ordered In0.25Al0.75As in P-43m, -1.6% strain applied along the [001] axis / mBJ / theoretical band-gap energy 2.05 eV
Nb3TiC2Sn2 in P3m1 / hybrid DFT (HSE06) / theoretical band-gap energy 0.00 eV
Cr3N in P6322 / hybrid DFT (HSE06) / theoretical band-gap energy 0.00 eV
TaNb3CN in Cm / hybrid DFT (HSE06) / theoretical band-gap energy 0.00 eV
chalcopyrite MgSiP2 in I-42d / hybrid DFT (HSE06) / theoretical band-gap energy 2.01 eV; vs observed: band gap = 2.34 eV (chalcopyrite, UV-vis-NIR transmittance)
Y2Pt6B in Fm-3m, cell parameters taken from Y2Ni6B / HSEsol / theoretical band-gap energy 0.00 eV
HfPdIn in P63/mmc / hybrid DFT (HSE06) / theoretical band-gap energy 0.00 eV
zinc oxide, -3% biaxial strain parallel to (10-10), zero out-of-plane strain / DFT (r2SCAN) / theoretical band-gap energy 1.31 eV; vs observed: unstrained ZnO (P63mc): band gap = 3.2 eV (bulk)